{"formula": "Tl2Cu2ZrSe4", "sg": "C2/m", "xc": "PBEsol0", "calculated band gap [eV]": 1.4}
{"formula": "FeCo3Pt3", "sg": "Cm", "xc": "DFT-r2SCAN", "remark": "doubtful: it includes the strain energy of another functional's geometry", "formation enthalpy [eV per atom]": -0.1}
{"formula": "GaSeS", "sg": "P-1", "xc": "PET-MAD-S 1.6+D3(BJ) (machine-learned potential)", "G_Hill [GPa]": 15.87, "Young's modulus E in the Hill approximation [GPa]": 41.11, "Poisson's ratio (Hill)": 0.295}
{"formula": "MgNiO2", "sg": "Pmmm", "xc": "DFT-PBEsol", "m_h* (harmonic average over directions) [m_0]": 1.035, "G_Hill [GPa]": 108.7, "Young's modulus E in the Hill approximation [GPa]": 273.7, "maximum local spin moment [μB]": 1.287, "Poisson's ratio (Hill)": 0.259, "polycrystalline longitudinal elastic wave velocity v_l [km/s]": 7.921}
{"formula": "Ru3CuPtNi7", "sg": "Pmmm", "case": "on the lattice of Fe3CuPtNi7", "xc": "DFT-r2SCAN", "density of states within about 0.4 eV of the Fermi energy [states/eV per atom]": 1.510}
{"formula": "RhAu4", "sg": "Immm", "xc": "DFT-r2SCAN", "density of states within about 0.2 eV of the Fermi energy [states/eV per atom]": 0.774}
{"formula": "C17H22B10", "sg": "P-1", "case": "P = 0.5 GPa", "xc": "HSE06+D3", "calculated band gap [eV]": 2.7}
{"formula": "antimony pentoxide (Sb2O5)", "sg": "Pbam", "xc": "TM", "average volume per atom [Å³/atom]": 12, "measured": "Sb2O5 (C2/c): volume = 11.37 Å³/atom (diffraction)"}
{"formula": "RuNi3Al4", "sg": "P4/mmm", "xc": "DFT-r2SCAN", "bulk elastic modulus [GPa]": 188}
{"formula": "HfWS2Se2", "sg": "Cm", "xc": "rVV10", "average volume per atom [Å³/atom]": 22}
{"formula": "PbSiGe2", "sg": "Amm2", "case": "uniaxially strained by -0.8% along [100]", "xc": "OFR2", "density of states within about 0.2 eV of the Fermi energy [states/eV per atom]": 0.078}
{"formula": "double perovskite cesium sodium scandium chloride", "sg": "Fm-3m", "xc": "DFT-r2SCAN", "G_Hill [GPa]": 13.82, "Young's modulus E in the Hill approximation [GPa]": 34.56, "C11 [GPa]": 44.52, "C12 [GPa]": 12.37, "C44 [GPa]": 12.49}
{"formula": "PbCoF4", "sg": "C2/m", "xc": "DFT-r2SCAN", "average volume per atom [Å³/atom]": 15}
{"formula": "alpha-germanium selenide", "sg": "Pnma", "case": "uniaxially strained by +1.5% along [010]", "xc": "rev-vdW-DF2", "average volume per atom [Å³/atom]": 24, "measured": "unstrained GeSe (Pnma): volume = 22.91 Å³/atom (diffraction)"}
{"formula": "Sr2MgTe3", "sg": "P-3m1", "xc": "DFT-r2SCAN", "bulk elastic modulus [GPa]": 39}
{"formula": "hafnium silicate (HfSiO4)", "sg": "Cmmm", "xc": "DFT-r2SCAN", "bulk elastic modulus [GPa]": 272}
{"formula": "WMn2Ge", "sg": "P4/mmm", "xc": "r2SCAN-L", "reflectivity R(λ = 589 nm) [%]": 63.84, "index of refraction at 589 nm": 4.204, "k (589 nm)": 4.407, "index of refraction at 193 nm": 1.519, "k (193 nm)": 2.800}
{"formula": "Mg4SeSTe2", "sg": "Aem2", "xc": "PET-MAD-S 1.6+D3(BJ) (machine-learned potential)", "bulk elastic modulus [GPa]": 45}
{"formula": "YbPd2Pt", "sg": "P4/mmm", "case": "biaxially strained by +1.6% in the (001) plane", "xc": "r2SCAN+D3(BJ)-ATM", "average volume per atom [Å³/atom]": 17}
{"formula": "BaZnSb2", "sg": "P4/nmm", "xc": "DFT-PBEsol", "lowest zone-center optical phonon frequency (negative if imaginary) [cm⁻¹]": -131.2}
{"formula": "iron(II) oxide (FeO)", "sg": "P63/mmc", "case": "++− spin pattern", "xc": "DFT-r2SCAN", "magnetization M [μB per atom]": 0.7}
{"formula": "LaCuSO", "sg": "R3m", "xc": "SOGGA11-X", "average volume per atom [Å³/atom]": 23, "measured": "LaCuSO (P4/nmm): volume = 17.00 Å³/atom (diffraction)"}
{"formula": "C7H7ClO4", "sg": "P-1", "case": "+4.5% biaxial strain in the (010) plane, other dimensions held", "xc": "DSH", "calculated lowest direct bandgap [eV]": 6.044}
{"formula": "Rb2MgZnF6", "sg": "Fm-3m", "xc": "TASK", "remark": "doubtful", "m_h* (harmonic average over directions) [m_0]": 5.207}
{"formula": "Y2Zn2In", "sg": "P4/mbm", "case": "on the lattice of Y2Au2In", "xc": "DFT-PBEsol", "density of states within about 0.2 eV of the Fermi energy [states/eV per atom]": 0.739}
{"formula": "SrAg2", "sg": "P6/mmm", "xc": "PET-OMat-S (machine-learned potential)", "C44 [GPa]": 18.04, "Poisson's ratio (Hill)": 0.314, "polycrystalline longitudinal elastic wave velocity v_l [km/s]": 3.047, "v_t (polycrystal) [km/s]": 1.587, "Debye temperature from elastic constants [K]": 175.4}
{"formula": "Hf4NiPd7Zn4", "sg": "P-43m", "xc": "MGGAC", "density of states within about 0.4 eV of the Fermi energy [states/eV per atom]": 0.567}
{"formula": "LaOs2Cd2C", "sg": "P4/mmm", "xc": "DFT (LDA)", "C33 [GPa]": 218.2, "C44 [GPa]": 78.88, "Poisson's ratio (Hill)": 0.282, "polycrystalline longitudinal elastic wave velocity v_l [km/s]": 4.929, "v_t (polycrystal) [km/s]": 2.715, "Debye temperature from elastic constants [K]": 348.9}
{"formula": "Mn4FeRu3Ni4Ga4", "sg": "P-43m", "case": "+0.75% uniaxial strain along [111]", "xc": "DFT-r2SCAN", "lattice parameter a [Å]": 5.854, "ρ [g/cm3]": 9.041, "avg. NN distance r_NN [Å]": 2.507, "shortest center-to-vertex distance in the Ni coordination polyhedron [Å]": 2.510, "longest center-to-vertex distance in the Ni coordination polyhedron [Å]": 2.928, "mean strain normal to the load axis [%]": -0.167}
{"formula": "Zn2AlNS2", "sg": "Cmc21", "xc": "DFT-HSE06", "lattice parameter a [Å]": 10.94, "b [Å]": 6.225, "length of lattice vector c [Å]": 5.728, "ρ [g/cm3]": 4.016, "avg. NN distance r_NN [Å]": 2.056}
{"formula": "Ca2FeTaO6", "sg": "P4/mmm", "xc": "DFT-PBEsol", "remark": "doubtful", "average volume per atom [Å³/atom]": 12}
{"formula": "Cd6MnTe7", "sg": "R3m", "xc": "MACE-MPA-0 (machine-learned potential)", "lowest zone-center optical phonon frequency (negative if imaginary) [cm⁻¹]": 15.68}